Calculated properties

Calculations on Ge substituting for As (next to 4 Al) in GaAl3N2As2 (space group P3m1) (1 in 8) with PET-OMAD-S (machine-learned potential) yield a substitution energy of 1.03 eV.

Calculations on rhombohedral InCrO₃ (space group R3̄) with r²SCAN yield a hole effective mass (harmonic mean over directions) of 2.248 m0 and a largest local spin magnetic moment μ_spin of 2.597 μ_B. Experiment gives InCrO3 (Pnma) an ordered moment of 2.5 μB (for Cr, 1.5 K, neutron powder diffraction).

With HISS, we obtain for the (10-10) surface of Hf2NiAsP (space group P63/mmc) (13.0 Å film) a theoretical band gap Eg of 0.00 eV.

With HSE, we obtain for Sn replacing Sb (site 7 of 8) in monoclinic ordered In₀.₇₅Al₀.₂₅Sb (space group Cm) (1 in 16) a substitution energy of 1.12 eV.

With HSE, we obtain for the (110) surface of Ru4GeSi3 (space group P4/mmm) (8.3 Å film) (remark: doubtful: it includes the strain energy of another functional's geometry) a surface formation energy of 1.80 J m⁻².

With WC, we obtain for rhombohedral LaCrAs₂(112̄0) (space group R3̄m) (8.0 Å film) an E_vac − EF of 3.49 eV.

With vdW-DF-C09, we obtain for tetragonal Ca₂ZnN₂ (space group I4/mmm) a volume per atom of 15.7 A^3/atom. In the lab, it shows a volume of 16.26 Å³/atom (diffraction).

Calculations on Sc2TeSe (space group R-3m) with GGA-PBEsol yield a bulk modulus B0 of 79 GPa.